Simulation summary

crystal & space group & system & functional & remark & atomic volume [Å³ per atom] & lab value \\
\hline
CaGa$_{2}$ & R-3m & - & DFT (LDA) & - & 23 & - \\
zinc-blende CdS & F-43m & - & revPBE+D3(BJ) & - & 25 & volume = 24.81 Å³/atom (diffraction) \\
B1 PbSe & - & - & DFT (LDA) & - & 28 & volume = 28.71 Å³/atom (diffraction) \\
FeB-type TiSi & Pnma & - & DFT-PBEsol & - & 15 & - \\
LuZnSn & F-43m & - & PET-OMAD-S (machine-learned potential) & - & 22 & - \\
B2 YZn & - & - & BLYP & - & 24 & volume = 22.90 Å³/atom (diffraction) \\
antifluorite Na$_{2}$O & - & -1% uniaxial strain along [001] & PET-OMAD-S (machine-learned potential) & - & 14 & unstrained Na2O (Fm-3m): volume = 14.25 Å³/atom (diffraction) \\
LaAl2Ge2 & P-3m1 & +1% uniaxial strain along [0001] & DFT-r2SCAN & - & 23 & unstrained LaAl2Ge2 (P-3m1): volume = 22.43 Å³/atom (diffraction) \\
delafossite CuAlO$_{2}$ & R-3m & - & DFT-PBEsol & - & 10 & volume = 10.04 Å³/atom (diffraction) \\
NiAgCu$_{2}$ & I4/mmm & - & DFT-r2SCAN & - & 13 & - \\
RbO$_{3}$Br & R3m & - & BLYP & doubtful: it relaxed to a cell whose proportions differ from the given one's by over 8% & 21 & - \\
CsCl-type MgPd & Pm-3m & +1% biaxial strain in the (001) plane & DFT-PBEsol & - & 15 & unstrained MgPd (Pm-3m): volume = 15.78 Å³/atom (diffraction) \\
Sc$_{2}$InN$_{3}$ & Immm & - & DFT (LDA) & - & 11 & - \\
Li$_{3}$AuO & Pm-3m & - & DFT-PBEsol & - & 12 & - \\
zinc-blende GaP & F-43m & -1.5% biaxial strain in the (001) plane & MACE-MPA-0 (machine-learned potential) & - & 21 & unstrained GaP (F-43m): volume = 20.24 Å³/atom (diffraction) \\
Cu & Fm-3m & at 3 GPa & GFN1-xTB (tight binding) & - & 13 & Cu (Fm-3m) at ambient pressure: volume = 11.81 Å³/atom (diffraction) \\
TaNb$_{3}$C$_{4}$ & Pm-3m & - & PET-OMAD-S (machine-learned potential) & - & 11 & - \\
TiS & P-6m2 & - & GFN1-xTB (tight binding) & - & 16 & TiS (R-3m): volume = 14.86 Å³/atom (diffraction) \\
InAl$_{3}$Sb$_{4}$ & P-43m & - & PET-OMAD-S (machine-learned potential) & - & 30 & - \\
SnGeSSe & R3m & +1.5% biaxial strain in the (0001) plane & optB88-vdW & - & 25 & - \\
TlMgBi & P4/nmm & - & DFT-PBEsol & - & 30 & - \\
Ba & Im-3m & at 4.5 GPa & PET-OMat-S (machine-learned potential) & - & 46 & Ba (Im-3m) at ambient pressure: volume = 63.44 Å³/atom (300 K, diffraction) \\
Li2O & Fm-3m & -3% biaxial strain in the (001) plane & rigid-ion Morse (force field) & - & 8 & unstrained Li2O (Fm-3m): volume = 8.22 Å³/atom (diffraction) \\
YHg2 & P6/mmm & - & DFT-r2SCAN & - & 24 & volume = 23.23 Å³/atom (diffraction) \\